Calculated properties

CuPt2Co [P2/m] was studied in MACE-MPA-0 (machine-learned potential), where its mean atomic volume equals 14 A^3/atom.
Within rVV10, Ti2CCl2 MXene (remark: without LO-TO splitting) is found to have a highest phonon wavenumber at q = 0 (without LO–TO splitting) of 583 cm-1.
Within r²SCAN, SiGe5N8 [Pm] (+1.5% uniaxial strain along [001]) is found to have a calculated Eg (direct) of 2.918 eV.
Within SevenNet-0 (machine-learned potential), Sb2Os2O7 [Fd-3m] is found to have a formation energy of -1.0 eV/atom.
Within GGA-PBE, Al [Fm-3m] is found to have a lattice parameter along the a axis of 4.042 Å, a density ρ of 2.714 g cm⁻³, an average nearest-neighbour interatomic distance of 2.858 Å and a min. NN distance for Al of 2.858 Å. When it is measured, a = 4.049 Å (fcc, 293 K, 99.996% purity) and the density is 2.7 g/cm³ (cubic, 293 K).
Within r²SCAN, Cu2ZnSnS4 [I-42m] (-1.6% uniaxial strain along [001]) is found to have a mean atomic volume of 20 A^3/atom. When unstrained Cu2ZnSnS4 (I-4) is measured, the volume is 20.02 Å³/atom (293 K, diffraction).
Within EAM (force field), Ni3Pd4Co3 [Cm] (-2.4% [100] uniaxial strain) is found to have a mean atomic volume of 13 A^3/atom.
MnCoSeTe [P3m1] was studied in GGA-PBE (remark: doubtful), where its total magnetic moment per atom equals 0.7 μB/atom.
Within GGA-PBE, W2CsS6 [Fd-3m] is found to have a formation energy of -0.4 eV/atom.
Within GGA-PBEsol, Ti2SiV [P4/mmm] is found to have a formation energy of -0.5 eV/atom.
Within GGA-PBE, Ge5Si [P3m1] (biaxially strained by +1.5% in the (11-20) plane) (remark: without LO-TO splitting) is found to have a highest phonon wavenumber at q = 0 (without LO–TO splitting) of 369 cm-1.
Within GGA-PBEsol, RbCl [Pm-3m] (+2.4% biaxial strain in the (110) plane, other dimensions held) is found to have a strain energy per atom of 4.119 meV atom⁻¹ and a direction-averaged in-plane stress σip (positive for tension) of 0.973 GPa.